Calculated properties

YZn₂Al₂ [I4/mmm]
functional: DFT-r2SCAN
frequency of the lowest Γ-point optical mode (negative values denote imaginary frequencies): 100.1 cm^-1

RbTaF6 [Fm-3m]
functional: DFT-PBEsol
GH: 4.74 GPa
isotropic Young's modulus in the Voigt–Reuss–Hill (VRH) scheme: 12.80 GPa
elastic stiffness constant C11: 37.67 GPa
elastic stiffness constant C12: 2.63 GPa
elastic stiffness constant C44: 1.12 GPa

Rb₂CsTcO₄ [I4̄]
functional: DFT-r2SCAN
enthalpy of formation: -1.7 eV per atom

Te [P3₁21]
functional: DFT-PBEsol
remark: doubtful: two programs disagree under PBEsol
linear thermal expansivity along c at 300 K: 3.920 ppm/°C
measured: linear thermal expansion coefficient = -1.6 10⁻⁶/K (A8, along c)

CdZnS₂ [R3m], +3% shear strain between [0001] and [11-20]
functional: DFT-r2SCAN
remark: without LO-TO splitting
ω_max(Γ): 337 cm^-1

AlVO₄ [P2/c]
functional: BLYP
V/N: 10 Å3/atom

Sc5Pd [C2/m]
functional: PET-MAD-S 1.6 (machine-learned potential)
GH: 34.64 GPa
isotropic Young's modulus in the Voigt–Reuss–Hill (VRH) scheme: 86.85 GPa
isotropic Poisson ratio (VRH): 0.254
aggregate compressional wave velocity VP: 5.081 km s⁻¹
transverse sound velocity vt of the polycrystalline aggregate: 2.920 km s⁻¹
θD^el: 341.7 K

CuGaW2O8 [C2/c]
functional: DFT-HSE06
V/N: 11 Å3/atom

Mg₂Hg₂Se₃Te [P3m1], +2% biaxial strain in the (0001) plane
functional: DFT-PBEsol
frequency of the lowest Γ-point optical mode (negative values denote imaginary frequencies): 20.24 cm^-1

Pt₂Pd₂Mg [Immm]
functional: DFT-r2SCAN
electronic DOS in a window of about ±0.2 eV centered on the Fermi energy: 0.889 states/eV per atom

InS [R3̄m]
functional: optB88-vdW
computed band gap Eg: 0.5 eV
measured: InS (Pnnm): band gap = 1.9 eV (single crystal, 300 K, optical measurements)

CaLaRu₂Sn₂ [P4mm], +3% biaxial strain in the (001) plane
functional: DFT-r2SCAN
V/N: 26 Å3/atom

chalcopyrite AgGaSe₂
functional: PET-OMAD-S (machine-learned potential)
V/N: 24 Å3/atom
measured: volume = 24.42 Å³/atom (diffraction)

TiSn₂S₃Se₃ [P3m1], on the lattice of ZrSn2S3Se3
functional: r2SCAN+D3(BJ)
remark: without LO-TO splitting
ω_max(Γ): 331 cm^-1

Sc₄In₂N [I4/mmm]
functional: AM05
computed band gap Eg: 0.0 eV

Ca₄PbTe₅ [I4/mmm], at 0.5 GPa
functional: DFT-PBEsol
remark: doubtful
static dielectric constant κ: 23

YNbN₂ [P6₃/mmc], +4.5% biaxial strain in the (0001) plane, other dimensions held
functional: DFT-r2SCAN
strain energy per atom: 82.10 meV per atom
mean in-plane stress (negative in compression): 21.85 GPa

CaWO₄ [P2/c]
functional: DFT-PBEsol
remark: without LO-TO splitting
ω_max(Γ): 891 cm^-1
measured: CaWO4 (I41/a): highest zone-centre phonon = 911 cm⁻¹ (room-temperature Raman scattering)

LuCuGa [P6₃/mmc]
functional: DFT-PBEsol
V/N: 17 Å3/atom

BeGeAs₂ [I4̄2d]
functional: DFT-r2SCAN
V/N: 20 Å3/atom

Ag₂InGaTeSe₃ [P1]
functional: DFT-r2SCAN
enthalpy of formation: -0.5 eV per atom

Al₂PAs [P3m1], +1.5% uniaxial strain along [0001]
functional: DFT-r2SCAN
avg. transverse strain εT: -0.270 %

ScHfSn [P4/nmm]
functional: HSEsol+SOC
computed band gap Eg: 0.0 eV

AgCuAl₃ [I4mm]
functional: MACE-MPA-0 (machine-learned potential)
remark: without LO-TO splitting
ω_max(Γ): 237 cm^-1